CuHg₂GaSe₃S (No. 1) by PET-OMAD-S (machine-learned potential) -> cell volume per atom 23.9 Å3/atom
tungsten(V) fluoride (No. 15), biaxial ε∥ = +1.2%, (001) plane by r2SCAN+rVV10 -> cell volume per atom 13.5 Å3/atom
VFeCoGa (No. 216) by SevenNet-l3i5 (machine-learned potential) -> cell volume per atom 11.8 Å3/atom
YLaPdCu (No. 216) by HISS -> cell volume per atom 23.4 Å3/atom
HgZn2Se3 (Imm2) by DFT-PBEsol -> cell volume per atom 24.3 Å3/atom
magnesium telluride (No. 166), uniaxial [112̄0] strain of -1% by rev-vdW-DF2 -> cell volume per atom 32.9 Å3/atom [expt.: unstrained MgTe (P63mc): volume 33.00 Å³/atom (diffraction)]
Ga₂AlNAs₂ (No. 8) by PET-OMat-S (machine-learned potential) -> cell volume per atom 19.5 Å3/atom
WCuAl (No. 69) by DFT-r2SCAN -> cell volume per atom 14.2 Å3/atom